Calculated properties

With r2SCAN+rVV10, we obtain for orthorhombic Cd3AsI3 in Cmc21, #36 a magnetization M of 0.00 μB per atom. With r2SCAN+rVV10, we obtain for hexagonal GaBS2 in P63mc, #186 a calculated energy band gap of 1.44 eV. Calculations on the (1 0 -1) face of monoclinic CoGeSb in P21/c, #14 with r²SCAN yield a work function Φ of 4.66 eV. With r²SCAN, we obtain for rhombohedral NaYb2HfTa7C9 in R3m, #160 (spin-paired calculation) a heat of formation of -0.63 eV per atom. With r²SCAN, we obtain for A15 Nb3Au a volume per atom of 17.8 A^3/atom. Measurements on Nb3Au (Pm-3n) find a volume of 17.56 Å³/atom (diffraction). Calculations on SrW2O6 in C2/m with r2SCAN+U yield a K0 of 98 GPa. With r2SCANh, we obtain for triclinic Sr4Ag6HgCd(AsO4)6 in P-1, #2 a calculated electronic band gap Eg with SOC included of 2.17 eV, a theoretical density of 5.82 g cm⁻³ and a signed distance to the hull of all other phases (positive above) of 31 meV atom⁻¹. Calculations on orthorhombic AgSbO3 in Pmma, #51 with an optimally tuned hybrid with spin-orbit coupling yield a calculated energy band gap of 2.90 eV. Measurements on AgSbO3 (phase not stated) find a band gap of 2.58 eV. With r²SCAN, we obtain for the (0001) face of rhombohedral Ta2WAu2C2 in R3m, #160 a surface energy of 1.27 J/m^2. With r2SCAN+rVV10, we obtain for the (0 1 2) face of orthorhombic Na2SnGeP2 in Pmn21, #31 (remark: may be polar) a surface energy of 0.74 J/m^2. Calculations on the (1 1 0) face of orthorhombic Rb2MgO2 in Ibam, #72 with r2SCAN+rVV10 yield a surface energy of 0.50 J/m^2. With r2SCAN with the RPA's correction, we obtain for a V(N) (q = 0) center in tetragonal Zr2TaN3 in I4/mmm, #139 a RPA-corrected nitrogen vacancy formation energy of 1.41 eV. With r2SCAN+rVV10, we obtain for tetragonal RbNaSr3Ir8Si8 in I4mm, #107 a volume per atom of 19.2 A^3/atom. Calculations on rhombohedral Hf3N2 in R3m, #160 with r²SCAN yield a K0 of 212 GPa. Calculations on Bi2SF4 in R-3m with r2SCAN+rVV10 yield a calculated energy band gap of 2.75 eV. With r2SCAN+rVV10, we obtain for hexagonal Pd5Bi2Te2 in P-6m2, #187 a heat of formation of -0.27 eV per atom.